Formula, Symmetry, System, Method, Remark, Cell volume per atom [Å³ per atom], expt.
MgAlGaSnAs4, I-4, at 1 GPa, N12, -, 24.2, -
Sr2Zn2BiSbF2, P4mm, -, BLYP, -, 24.4, -
HfTa3Nb4, P4/mmm, -, DFT-HSE06, -, 18.5, -
Al4GeHfO10, Amm2, at 2.5 GPa, r2SCAN+D3(BJ)-ATM, -, 10.3, -
Zn3S2Te, I-4m2, +2.4% biaxial strain in the (001) plane, DFT-r2SCAN, -, 22.7, -
NbAg4, I4/m, -3% biaxial strain in the (001) plane, HISS, -, 17.1, -
rutile magnesium difluoride, P42/mnm, -, DFT-PBEsol, -, 11.0, volume 10.87 Å³/atom (diffraction)
Ge5Si2C, P3m1, -1.5% uniaxial strain along [11-20], DFT-PBEsol, -, 19.1, -
V2CuGa, P4/mmm, -, PET-OMat-S (machine-learned potential), -, 13.3, -
Hf3ZrCN3, Pmmm, -, PET-OMAD-S (machine-learned potential), -, 11.7, -
AuCd5, P-62m, -, vdW-DF-C09, -, 19.0, -
Ga3AlPN3, Pm, -, DFT-HSE06, -, 13.1, -
Ba3NF3, P21/m, -, DFT-PBEsol, -, 22.2, -
In3GaSb2, P-3m1, -, DFT-HSE06, -, 25.9, -
LaFe2Si2, I4/mmm, -, LAK, -, 16.7, -
Hf2Ru, P-3m1, -, HSE12, -, 18.4, -
Cs2CdSnBr6, Fm-3m, -, DFT-HSE06, -, 37.3, -
PbHgS2, Pmn21, at 1 GPa, LC-ωPBE, -, 27.1, -
BaVNiP2, I-4m2, +0.8% biaxial strain in the (110) plane, SevenNet-0 (machine-learned potential), -, 19.5, -
Sc2HfTe4, Cmmm, -, vdW-DF2, -, 31.2, -
CaMgSe2, R-3m, -, DFT-PBEsol, -, 22.7, -
BAl3P3As, Pm, -, r2SCAN+SOC, -, 18.8, -
BaInGaTe4, P-42m, -, DFT-r2SCAN, -, 37.3, -
MgCdZn3O5, R3m, -, MACE-MPA-0+D3(BJ) (machine-learned potential), -, 12.9, -
Ti2VAl2, Amm2, -, DFT-r2SCAN, -, 15.4, -
SrBi2Se6, P-31m, -, DFT-r2SCAN, -, 31.7, -
Co2SiGe2, P-3m1, -, BLYP, -, 14.4, -
Na2AgScCl6, R-3, -, DFT-r2SCAN, -, 24.4, -
Heusler MnCu2Sb, -, -, DFT-PBEsol, -, 14.8, -
Nb3RuCN2, Imm2, -, DFT-r2SCAN, -, 11.7, -
half-Heusler ScPtSn, -, -, DFT (LDA), -, 20.6, ScPtSn (P-62c): volume 19.13 Å³/atom (diffraction)
LaCo2Sb2, Fmmm, -, DFT-HSE06, doubtful: it relaxed to a cell whose proportions differ from the given one's by over 8%, 22.6, -